{"formula": "orthorhombic perovskite RbNbO3", "case": "biaxially strained by -1.5% in the (001) plane", "xc": "GW (G0W0@PBE)", "computed smallest valence-to-conduction band gap at the same k-point [eV]": 4.388}
{"formula": "Y2TaNbO8 (yttrium tantalum niobium oxide)", "sg": "Immm, orthorhombic", "xc": "HSE06@PBE", "computed smallest valence-to-conduction band gap at the same k-point [eV]": 4.474}
{"formula": "GeHfO4", "sg": "Cmmm", "case": "-2.4% uniaxial strain along [001], other dimensions held", "xc": "HSE06@PBE", "computed smallest valence-to-conduction band gap at the same k-point [eV]": 3.381}
{"formula": "FeSb2S4", "sg": "Pnma, orthorhombic", "case": "under an applied pressure of 6 GPa", "xc": "B3LYP", "remark": "doubtful: the step to a band edge, which was taken from another method's bands, may not hold here", "computed smallest valence-to-conduction band gap at the same k-point [eV]": 1.913}
{"formula": "Sr2PbTiO6 (strontium lead titanium oxide)", "sg": "I4/m, tetragonal", "xc": "GGA-PBEsol", "computed smallest valence-to-conduction band gap at the same k-point [eV]": 1.768}
{"formula": "PbTaAsO6", "sg": "P312, trigonal", "xc": "HSE06@PBE", "computed smallest valence-to-conduction band gap at the same k-point [eV]": 2.786}
{"formula": "SiGeO4", "sg": "P1, triclinic", "case": "under an applied pressure of 2 GPa", "xc": "GGA-PBE", "computed smallest valence-to-conduction band gap at the same k-point [eV]": 4.535}
{"formula": "TiSiO4", "sg": "P-6m2, hexagonal", "case": "+1% strain along [11-20], no Poisson relaxation", "xc": "GLLB-SC", "computed smallest valence-to-conduction band gap at the same k-point [eV]": 6.229}
{"formula": "GaAlN2 (gallium aluminum nitride)", "sg": "P3m1, trigonal", "case": "+3% strain along [0001], no Poisson relaxation", "xc": "GGA-PBE", "computed smallest valence-to-conduction band gap at the same k-point [eV]": 2.562}
{"formula": "ScAlN2 (scandium aluminum nitride)", "sg": "R-3m, rhombohedral", "case": "biaxially strained by -1% in the (0001) plane", "xc": "LAK", "computed smallest valence-to-conduction band gap at the same k-point [eV]": 2.077}
{"formula": "SnGeO2", "sg": "Cm, monoclinic", "xc": "GGA-PBE", "computed smallest valence-to-conduction band gap at the same k-point [eV]": 2.103}
{"formula": "ZrNiSn half-Heusler", "case": "biaxially strained by +2% in the (001) plane", "measured": "unstrained ZrNiSn (half-Heusler, F-43m): smallest direct gap 1.0 eV (single crystal, optical reflectivity with Kramers-Kronig analysis)", "xc": "AM05", "computed smallest valence-to-conduction band gap at the same k-point [eV]": 0.809}
{"formula": "PbSi2C3", "sg": "P3m1, trigonal", "case": "under an applied pressure of 1.5 GPa", "xc": "GW (G0W0@PBE)", "computed smallest valence-to-conduction band gap at the same k-point [eV]": 2.085}
{"formula": "Tl2ClI", "sg": "Amm2, orthorhombic", "xc": "HSE06@PBE", "computed smallest valence-to-conduction band gap at the same k-point [eV]": 2.257}
{"formula": "GeSi2O6", "sg": "C222, orthorhombic", "case": "uniaxial [001] strain of -0.5%", "xc": "PBE0", "computed smallest valence-to-conduction band gap at the same k-point [eV]": 7.479}
{"formula": "Al2NP", "sg": "R3m, rhombohedral", "case": "uniaxial [1-100] strain of +0.5%", "xc": "mBJ", "computed smallest valence-to-conduction band gap at the same k-point [eV]": 0.374}
{"formula": "rutile GeO2", "sg": "P42/mnm, tetragonal", "case": "sheared by +2.25% between the [100] and [001] axes", "measured": "unstrained GeO2 (rutile, P42/mnm): band gap 4.68 eV (10 K, optical absorption)", "xc": "GW (G0W0@PBEsol)", "computed smallest valence-to-conduction band gap at the same k-point [eV]": 3.679}
{"formula": "Si3H", "case": "two-dimensional structure, isotropic in-plane strain of +1%", "xc": "DFT-LDA", "computed smallest valence-to-conduction band gap at the same k-point [eV]": 1.221}
{"formula": "Y2O2Te", "sg": "I4/mmm, tetragonal", "xc": "RPBE", "computed smallest valence-to-conduction band gap at the same k-point [eV]": 2.236}
{"formula": "ScPbPI2", "sg": "P-6m2, hexagonal", "case": "with the lattice vectors of YPbPI2", "xc": "r²SCAN", "computed smallest valence-to-conduction band gap at the same k-point [eV]": 1.260}
{"formula": "MgCd3S2Se2", "sg": "Cm, monoclinic", "case": "biaxially strained by -3% in the (001) plane", "xc": "HSE06@PBE", "computed smallest valence-to-conduction band gap at the same k-point [eV]": 1.875}
{"formula": "MgHg3S2Se2", "sg": "Amm2, orthorhombic", "xc": "revPBE", "remark": "doubtful: the gap is so narrow that the bands may be crossed or inverted", "computed smallest valence-to-conduction band gap at the same k-point [eV]": 0.125}
{"formula": "B1 SrO", "measured": "smallest direct gap 5.79 eV (NaCl structure, 2 K, at X)", "xc": "SCAN", "computed smallest valence-to-conduction band gap at the same k-point [eV]": 3.824}
{"formula": "HfZr2TiO8 (hafnium zirconium titanium oxide)", "sg": "Cm, monoclinic", "case": "under an applied pressure of 12 GPa", "xc": "HSE", "computed smallest valence-to-conduction band gap at the same k-point [eV]": 4.787}
{"formula": "zincblende AlN", "case": "uniaxial [001] strain of +2%", "measured": "AlN (F-43m): smallest direct gap 5.93 eV (film, spectroscopic ellipsometry)", "xc": "GW (G0W0@PBE)", "computed smallest valence-to-conduction band gap at the same k-point [eV]": 5.301}
{"formula": "BAl2N3", "sg": "P63mc, hexagonal", "xc": "HSE", "computed smallest valence-to-conduction band gap at the same k-point [eV]": 5.921}
{"formula": "CdZn2O3", "sg": "Cm", "case": "+0.75% shear strain between [100] and [010]", "xc": "PBE0@PBE", "computed smallest valence-to-conduction band gap at the same k-point [eV]": 2.523}
{"formula": "InGaTe2 (indium gallium telluride)", "sg": "I222, orthorhombic", "xc": "LAK", "remark": "doubtful: the gap is so narrow that the bands may be crossed or inverted", "computed smallest valence-to-conduction band gap at the same k-point [eV]": 0.151}
{"formula": "W4Se7S", "sg": "Cm, monoclinic", "case": "biaxially strained by -1% in the (001) plane", "xc": "GFN1-xTB (tight binding)", "computed smallest valence-to-conduction band gap at the same k-point [eV]": 1.510}
{"formula": "TeO3", "sg": "R-3c", "case": "-4.5% biaxial strain in the (0001) plane", "xc": "HSE06@PBE", "computed smallest valence-to-conduction band gap at the same k-point [eV]": 2.715}
{"formula": "Pb2CaMoO6", "sg": "Fm-3m", "xc": "HSE06@PBE", "computed smallest valence-to-conduction band gap at the same k-point [eV]": 3.526}
{"formula": "BiSbSe2Te", "case": "two-dimensional structure", "xc": "PBE0@PBE", "computed smallest valence-to-conduction band gap at the same k-point [eV]": 2.291}